Volume: theory against experiment

Tl2S (P-3m1)
- calculated, r²SCAN-L: 32.92 Å³/atom
- calculated, DFT-r2SCAN: 31.86 Å³/atom
- calculated, rMS-RPBEl: 35.31 Å³/atom
- calculated, DFT-HSE06: 33.41 Å³/atom
- calculated, r²SCAN+rVV10: 30 Å³/atom
- calculated, PET-OMat-S (machine-learned potential): 33.6 Å³/atom
- calculated, PET-OMAD-S (machine-learned potential): 29.28 Å³/atom
- calculated, SCAN+rVV10: 29.97 Å³/atom
- lab: 28.71 Å³/atom (diffraction)

Tutton salt K2Mg(SO4)2·6H2O
- calculated, DFT-r2SCAN: 10.47 Å³/atom
- lab: 10.65 Å³/atom (diffraction)
- lab: 10.56 Å³/atom (diffraction)

cubic Laves phase LaMg2
- calculated, PET-OMat-S (machine-learned potential): 28.22 Å³/atom
- calculated, DFT-PBE: 28.27 Å³/atom
- calculated, DFT-PBEsol: 27.26 Å³/atom
- calculated, rSCAN: 28.2 Å³/atom
- calculated, DFT-HSE06: 28.45 Å³/atom
- calculated, SevenNet-0 (machine-learned potential): 28.23 Å³/atom
- calculated, PET-MAD-S 1.6 (machine-learned potential): 28 Å³/atom
- calculated, DFT-r2SCAN: 28.31 Å³/atom
- lab: 28.49 Å³/atom (295 K, diffraction)
- lab: 28.27 Å³/atom (diffraction)
- lab: 28.14 Å³/atom (diffraction)

hexagonal Ho(OH)3
- calculated, DFT-PBEsol: 8.369 Å³/atom
- calculated, PET-OMat-S (machine-learned potential): 8.663 Å³/atom
- calculated, DFT-r2SCAN: 8.43 Å³/atom
- lab: 8.63 Å³/atom (diffraction)